[r²SCAN] NiZrSi (space group P4/nmm): calculated bandgap = 0.0 eV
[r²SCAN] Ga₂Ag₂LaSr (space group P3̄m1): average DOS within approximately ±0.2 eV of the Fermi level = 0.897 states/eV per atom
[HSE06] AuCsCl₆ (space group R3̄): calculated E_g (direct) = 2.394 eV
[r2SCAN+rVV10] InZnRhO4 (space group Imma): hole effective mass m_h* harmonically averaged over directions = 2.094 m0
[r2SCAN+D3(BJ)] lutetium(III) sulfide (space group C2/c): calculated E_g (direct) = 2.059 eV
[DD-r2SCANH] Mg₃Rb₂GeP₄ (space group C222): calculated bandgap = 2.1 eV
[r²SCAN] magnesium cyanamide (space group R3̄m), at 4 GPa: relative change in volume ΔV/V_0 = -3.688 %
[rVV10] AlIn₅Sb₅As (space group P3m1): ΔH_f = -0.1 eV per atom
[r²SCAN] ordered CaAg₄Zn₀.₅Hg₀.₅ (space group P6̄m2) (remark: without LO-TO splitting): highest optical phonon frequency at Γ = 223 1/cm
[PBEsol] Cd₅Mg₂STe₆ (space group R3m): ΔH_f = -0.5 eV per atom
[PET-MAD-S 1.6 (machine-learned potential)] Tl₄LiBr₃I₂ (space group C2/m) (remark: without LO-TO splitting): highest optical phonon frequency at Γ = 327 1/cm
[LDA] Hf₂Ge (space group I4/mcm), -0.5% uniaxial strain along [110]: volume = 18 Å^3/atom
[MS-B86bl] NbHf₂Ge (space group P4/mmm): volume = 19 Å^3/atom
[HSE06] Nb2FeMn (space group Fm-3m): total magnetic moment per atom = 0.7 μB per atom
[rVV10] tin sesquioxide (space group C2/m), -1% biaxial strain in the (001) plane: lowest ω_opt(Γ) (< 0 if imaginary) = 63.81 1/cm
[r2SCAN+D4] 8H-silicon carbide (space group P6₃mc), at 6 GPa: static k value = 10 [lab value: SiC (cubic) at ambient pressure: static permittivity = 9.72 (298 K, from infrared)]
[CHGNet 0.3.0 (machine-learned potential)] Mg3SnS4 (space group P4/mmm), +5.4% shear strain between [100] and [001]: lowest ω_opt(Γ) (< 0 if imaginary) = -40.54 1/cm
[PBEsol] AgBa₂Sb (space group R3m): θ_D from elastic constants = 128.0 K
[HSE06] AlYSn2 (space group I4/mmm): lowest ω_opt(Γ) (< 0 if imaginary) = 66.51 1/cm
[r²SCAN] GeSe2O6 (space group P21/c), +1% biaxial strain in the (100) plane, other dimensions held (remark: without LO-TO splitting): highest optical phonon frequency at Γ = 857 1/cm
[PBEsol] GaAl3P3Sb (space group Cm), -3% uniaxial strain along [010], other dimensions held (remark: doubtful: the gap is so narrow that the bands may be crossed or inverted): calculated bandgap = 0.1 eV
[r2SCAN+D3(BJ)-ATM] AgY₃Mg₂ (space group P4/mmm), on the lattice of Mg2Sc3Ag: average DOS within approximately ±0.2 eV of the Fermi level = 0.710 states/eV per atom
[rev-vdW-DF2] Li4GaBr5 (space group I4/m): conduction-band effective mass = 0.40 m0
[MACE-MPA-0 (machine-learned potential)] Pd₂NaH (space group Fd3̄m) (remark: without LO-TO splitting): highest optical phonon frequency at Γ = 1235 1/cm
[r²SCAN] Li₂H₆SO₃ (space group Amm2): hole effective mass m_h* harmonically averaged over directions = 1.248 m0
[PBEsol] AlNi2In (space group P63/mmc): bulk elastic modulus = 142 GPa
[optB88-vdW] AlLaSi (space group I4₁md): calculated bandgap = 0.0 eV
[AM05] AgHg2ScSe3S (space group Cm) (remark: doubtful: it includes the strain energy of another functional's geometry): ΔH_f = -0.6 eV per atom
[PBEsol] orthorhombic molybdenum monoboride, +3.6% biaxial strain in the (100) plane: volume = 11 Å^3/atom [lab value: unstrained MoB (I41/amd): volume = 10.23 Å³/atom (diffraction)]
[PBEsol] SnHgAg₂S₃Se (space group Cm), -1% uniaxial strain along [010]: lowest ω_opt(Γ) (< 0 if imaginary) = 23.97 1/cm
[rVV10] ordered LaSe₀.₂₅S₀.₇₅At (space group Cm): volume = 37 Å^3/atom
[r²SCAN] chalcopyrite copper gallium selenide: volume = 22 Å^3/atom [lab value: volume = 21.76 Å³/atom (293 K, diffraction)]